Simulation summary

AgCuHgSnS₄ (I4̄) by r²SCAN -> mean Bader atomic volume of silver 22.1 Å^3, mean Bader atomic volume of copper 14.0 Å^3, mean Bader atomic volume of mercury 24.9 Å^3, mean Bader atomic volume of tin 19.1 Å^3, mean Bader atomic volume of sulfur 25.8 Å^3
scandium cobalt rhodium boride ScCo₂RhB (P4/mmm) by r²SCAN -> nearest-neighbour Co–B distance 1.95 angstrom, nearest-neighbour Rh–B distance 2.03 angstrom, nearest-neighbour Sc–Rh distance 2.75 angstrom
C₁₈H₈N₅S₂ (P2₁/m) by r2SCAN+rVV10 -> degree of spin polarization of the current 17 %
MgPd2Zn3 (C2/c) by r²SCAN -> imaginary part of the dielectric constant due to interband transitions at 0.5 eV 99, imaginary part of the dielectric constant due to interband transitions at 0.75 eV 58, imaginary part of the dielectric constant due to interband transitions at 1 eV 34, imaginary part of the dielectric constant due to interband transitions at 1.25 eV 26, imaginary part of the dielectric constant due to interband transitions at 1.5 eV 18, imaginary part of the dielectric constant due to interband transitions at 2 eV 11
barium strontium sulfide BaSrS₂ (P4/nmm) by HSE -> computed energy band gap 3.17 eV
erbium ruthenium phosphide ErRu₂P₂ (I4/mmm) by r²SCAN -> CIELAB lightness 73, a* 1, b* (CIELAB color) 5, CIELAB chroma C* 5
Cr8Mn (I4/mmm) by r²SCAN -> shear modulus μ 108 GPa, modulus of elasticity in tension 223 GPa, Poisson ratio 0.04, ρ_calc 6.62 g cm⁻³, bulk modulus 80.2 GPa, elastic anisotropy (universal index) 0.04
calcium rhodium copper silicide CaRhCuSi₂ (I4̄m2) by r²SCAN -> real part of the dielectric function at 633 nm -7.9, imaginary part of the relative permittivity at 633 nm 7.6
cerium gallium bromide Ce₃GaBr₃ (Pm3̄m) by r2SCAN+rVV10 (remark: One compound that might be among its lowest competing phases, Ce10Ga5Br4 (from the Materials Project, space group I4/mcm, with 38 atoms in its primitive cell), went uncalculated, so the energy above the hull may be too low) -> E_hull 0.0 meV atom⁻¹
LaMgZn2Si2 (P-3m1) by r²SCAN -> spectral position of the reflectivity minimum 520 nm, reflectivity at the dip wavelength 49 %
V₂Ni₃Pt intermetallic (Pmm2) by r²SCAN -> V 3d orbital occupancy per atom 3.9, vanadium 3d band centre (filled states only, Fermi level at zero) -2.20 eV, Ni 3d orbital occupancy per atom 8.8, nickel 3d band centre (filled states only, Fermi level at zero) -2.11 eV, Pt 5d orbital occupancy per atom 8.9, platinum 5d band centre (filled states only, Fermi level at zero) -4.33 eV
Nb₆PdAu intermetallic (Cmmm) by r²SCAN -> bare intraband plasma frequency ħω_p 4.80 eV, energy of the lowest plasmon mode 13.13 eV, −ε1/ε2 at 633 nm 0.58, solar absorptance αs (opaque) 31 %, daylight transmittance of a 10 nm film 16 %, energy width ΔE of the hyperbolic window 0.00 eV